First-principles data

At the r²SCAN level, KBePO4 in Pna21, no. 33 shows a mean atomic volume of 12.5 Å³ per atom. Experimentally, KBePO4 (Pna21) has a volume of 12.51 Å³/atom (diffraction). According to r²SCAN, HfMnSi in Pnma, no. 62 has a site magnetic moment (max.) of 3.06 Bohr magnetons, a saturation magnetic polarisation Js of 0.00 T, a magnitude of the spin polarisation of the Fermi-level density of states of 0.00 % and a FM stabilisation energy against the most favourable competing order of -65 meV per magnetic atom.